Compound	Symmetry	Case	Functional	Volume [A^3/atom]	observed
potarite (HgPd)	-	-	r2SCAN	17.5	volume 16.91 Å³/atom (diffraction)
monoclinic BaTi$_2$O$_5$ (BT2)	C2	-	r2SCAN	12.8	volume 12.70 Å³/atom (293 K, diffraction)
hexagonal KYb$_3$N (potassium ytterbium nitride)	P6$_3$/mmc	-	r2SCAN	34.4	-
trigonal Cs$_2$PdC$_2$ (cesium palladium carbide)	P$\bar{3}$m1	-	r2SCAN	29.5	volume 29.02 Å³/atom (diffraction)
orthorhombic Rb$_2$TiO$_3$ (rubidium metatitanate)	Cmcm	no spin	r2SCAN	20.9	-
monoclinic KO$_8$P$_2$Ru	C2/m	-	r2SCAN	13.9	-
monoclinic N$_2$S$_3$Cl$_2$ (chlorothiodithiazyl chloride)	P2$_1$	-	r²SCAN+D4	21.4	-
rhombohedral CsFeF$_6$ (cesium iron fluoride)	R$\bar{3}$	-	r2SCAN	16.6	-